Computed values

At the r²SCAN level, B₃As₂Sb (I4̄m2, no. 119) shows a wavenumber of the lowest-lying optical phonon at the Brillouin zone centre (negative if imaginary) of 139.3 cm^-1, an isotropic average of the lattice thermal conductivity tensor at 300 K of 310.0 W/mK, a lattice thermal conductivity perpendicular to the c axis at 300 K of 379.4 W/mK and an average κ_L at 300 K (isotopically pure) of 389.1 W/mK. At the rVV10 level, YGaH₆ (R3̄m, no. 166) shows a DOS within ~0.2 eV of E_F of 0.083 states/eV per atom. At the PET-OMAD-S (machine-learned potential) level, LaMo2Si2C (P4/mmm) (remark: without LO-TO splitting) shows a highest Γ-point phonon frequency of 583 cm^-1. According to PET-OMAD-S (machine-learned potential), Rb₂NaP (P6₃/mmc, no. 194) has a formation energy from the elements of -0.2 eV per atom. At the PBEsol+DMFT level, cubic perovskite BaMoO3 (Pm-3m) (+1% uniaxial strain along [001]) shows a calculated band gap of 0.0 eV. At the GGA-PBEsol level, Lu₂InSn₃O₆ (C2/m, no. 12) shows an average In-site bond length (6 nearest neighbors) of 2.201 Å. At the r²SCAN level, Sr2MnO3 (Immm) shows a DOS within ~0.2 eV of E_F of 0.104 states/eV per atom, a spin polarization ratio near the Fermi energy of 8.01 % and a maximum spin magnetic moment on a single atom of 3.203 Bohr magnetons. At the LDA level, K₂NaInI₄ (P2/m, no. 10) shows a volume of 38 Å^3/atom. According to r²SCAN, GeSi₃ (Fmm2, no. 42) has an incompressibility of 83 GPa. At the GGA-PBEsol level, Ca₂Pd₄SiGeAs₂ (Amm2, no. 38) shows a volume of 18 Å^3/atom. According to GGA-PBEsol, NiCu₃Mg₂ (P3̄m1, no. 164) (using the NiCu₃Al₂ cell parameters) (remark: without LO-TO splitting) has a highest Γ-point phonon frequency of 343 cm^-1. At the HSE level, YSc3Al4Sn4 (Cm) shows a DOS within ~0.4 eV of E_F of 0.332 states/eV per atom. At the LDA level, K2NbAsO6 (Fm-3m) (remark: doubtful: it includes the strain energy of another functional's geometry) shows a formation energy from the elements of -2.3 eV per atom. At the PET-OMAD-S (machine-learned potential) level, KTlSeS (Ima2, no. 46) shows an incompressibility of 22 GPa. According to r²SCAN, Sc₉Hf₂Zr (Immm, no. 71) has a unit-cell edge length a of 4.598 Å, a cell parameter along the b axis of 9.041 Å, a c-axis length of 13.81 Å, a crystal density of 4.932 g/cm^3, a mean nearest-neighbour distance of 3.217 Å and a d_min(Hf–first shell) of 3.221 Å. At the optB86b-vdW level, HfZrTa₂Ge₂ (I4mm, no. 107) shows a DOS within ~0.2 eV of E_F of 0.468 states/eV per atom. According to GGA-PBEsol, K2ZnO2 (I4/mmm) has a static k value of 6. As measured, CoNi (alloy, Fm-3m) has an ordered moment of 1.8 μB (for Co, neutron diffuse scattering). According to HSE, CoNi (R3̄m, no. 166) has a DOS within ~0.2 eV of E_F of 0.111 states/eV per atom, a spin polarization ratio near the Fermi energy of 98.99 % and a maximum spin magnetic moment on a single atom of 1.879 Bohr magnetons. At the SCAN0 level, Ba₃Ca₄O₇ (Immm, no. 71) shows a calculated band gap of 4.8 eV. According to HSE, ScSbSe (P4/nmm) has a volume of 24 Å^3/atom. According to r²SCAN, BaSrB₂S₅ (P1, no. 1) (remark: doubtful) has an electron effective mass m* of 1.75 m0. At the GGA-PBEsol level, CsRbLi2Zn2S4 (C2) shows a volume of 22 Å^3/atom. According to LDA, Ga2SbP (P-4m2) (remark: doubtful: it includes the strain energy of another functional's geometry) has an energy of mixing ΔE_mix (reference states: GaP and GaSb, both in space group F4̄3m) of 72.42 meV per atom. According to r²SCAN, SrPbO₃ (C2/m, no. 12) has a wavenumber of the lowest-lying optical phonon at the Brillouin zone centre (negative if imaginary) of 76.89 cm^-1, a mean electronic dielectric constant ε_∞ of 4.586 and a directionally averaged long-wavelength refractive index of 2.142.